Computed values

1. wurtzite AlAs: PBE volume per atom 23 Å^3/atom; vs lab value: AlAs (F-43m): volume = 22.67 Å³/atom (diffraction)